Simulation summary

Crystal & Symmetry & Case & Functional & Remark & Average volume per atom [Å³/atom] & lab value \\
\hline
trigonal AlSbSiS & P3m1, No. 156 & - & HSE06+D3(BJ) & - & 24 & - \\
β-V2N & P-31m & - & HSE06 & - & 10 & - \\
Cr3Si & Pm-3n & - & HSEsol & - & 11 & volume 11.81 Å³/atom (diffraction) \\
ilmenite-type TiMgO$_{3}$ & - & - & PET-OMAD-S (machine-learned potential) & - & 10 & volume 10.25 Å³/atom (diffraction) \\
cubic NbZrBa$_{2}$O$_{6}$ & Fm$\bar{3}$m, No. 225 & - & LDA & - & 14 & - \\
trigonal Mg$_{2}$SeTe & P3m1, No. 156 & - & PBEsol & - & 30 & - \\
hexagonal PdCaGe & P6$_{3}$/mmc, No. 194 & - & GAM & doubtful: it relaxed to a cell whose proportions differ from the given one's by over 8% & 21 & - \\
monoclinic In$_{3}$Cd$_{3}$P$_{3}$SeS$_{2}$ & Cm, No. 8 & - & MACE-MPA-0 (machine-learned potential) & - & 27 & - \\
monoclinic CuF$_{3}$ & C2/m, No. 12 & -0.8% biaxial strain in the (001) plane & PET-OMat-S+D3(BJ) (machine-learned potential) & - & 12 & - \\
monoclinic ZrSe$_{2}$Br$_{2}$ & C2/m, No. 12 & -3.6% biaxial strain in the (001) plane & rVV10 & - & 27 & - \\
rhombohedral TlRb$_{2}$NaBr$_{6}$ & R$\bar{3}$, No. 148 & - & SevenNet-0 (machine-learned potential) & - & 37 & - \\
TiB & Pnma & - & PET-OMat-S (machine-learned potential) & - & 11 & volume 10.67 Å³/atom (diffraction) \\
orthorhombic Cu$_{5}$Pd & Cmmm, No. 65 & - & HSE06 & - & 13 & - \\
monoclinic Au$_{2}$Rb$_{5}$CsBr$_{4}$ & C2/m, No. 12 & -1.5% biaxial strain in the (001) plane & PET-OMAD-S (machine-learned potential) & - & 41 & - \\
monoclinic PbSiGe$_{2}$ & C2/m, No. 12 & - & r2SCAN & - & 26 & - \\
Ta3Ni & P4/mmm & - & HSE06 & - & 16 & - \\